Computed values

Q: What does PET-OMAD-S (machine-learned potential) give for rhombohedral Cd4Mg3S2Se5 (R3m)?
A: The volume per atom is 26.3 Å3/atom.

Task: estimate the DFT-PBE result for BiAlO3 (Pmm2) (at 6 GPa).
Answer: maximum first-shell bond length around oxygen 2.191 Å and relative volume variation -7.522 %

Task: estimate the DFT (r2SCAN) result for InNa3O2 (Pmmm).
Answer: formation energy per atom -1.03 eV per atom

Task: estimate the PET-OMat-S (machine-learned potential) result for Ca2Ti2MnO8 (C2/m).
Answer: lowest optical-branch frequency at the BZ center (negative for an imaginary mode) 87.33 cm^-1

Q: What does DFT (r2SCAN) give for triclinic V2MnLi6F18 (P1)?
A: The total magnetic moment per atom is 0.11 μB per atom.

Q: What does GW (G0W0 from PBE) give for w-BN (P6_3mc) (+3% biaxial strain in the (0001) plane, other dimensions held)?
A: The computed Eg^dir is 9.711 eV.
Experiment gives BN (hexagonal (layered), P63/mmc) a smallest direct gap of 6.42 eV (film, 300 K, photocurrent excitation spectroscopy).

Task: estimate the DFT-PBE result for beta-brass (CuZn) (Pm-3m).
Answer: ρ_calc 8.239 g cm⁻³, average distance from each atom to its closest neighbor 2.565 Å, lattice parameter a 2.962 Å and mean Cu-site bond distance (CN = 8) 2.565 Å
In the lab, it shows a density of 8.32 g/cm³ (zhanghengite, calculated from X-ray cell) and a = 2.951 Å (CsCl type (B2)).

Task: estimate the DFT (r2SCAN) result for Cd2MnB2O6 (P-1).
Answer: computed lowest unoccupied minus highest occupied band energy on the Brillouin-zone sampling grid (can exceed the band gap, 0 if smaller than 0.1 eV) 1.24 eV